Simulation summary

Calculations on AsI3 (arsenic(III) iodide) [No. 148] with PET-OMAD-S+D3(BJ) (machine-learned potential) yield an atomic volume of 32.7 A^3/atom. As measured, it has a volume of 40.19 Å³/atom (diffraction). Calculations on the (11-20) surface of ferroelectric LiNbO3 [R3c] (10.3 Å film) with HSE06@PBE yield a calculated electronic band gap of 5.05 eV. As measured, bulk LiNbO3 (R3c) has a band gap of 4.0 eV (approximate value). Calculations on an ordered W0.6Mo0.4(001) slab [No. 12] (10.0 Å thick) with r2SCAN yield a DOS within ~0.2 eV of EF of 0.621 states/eV per atom. Calculations on the (110) surface of gupeiite (triiron silicide) (5.9 Å thick) with LDA yield a WF of 5.12 eV.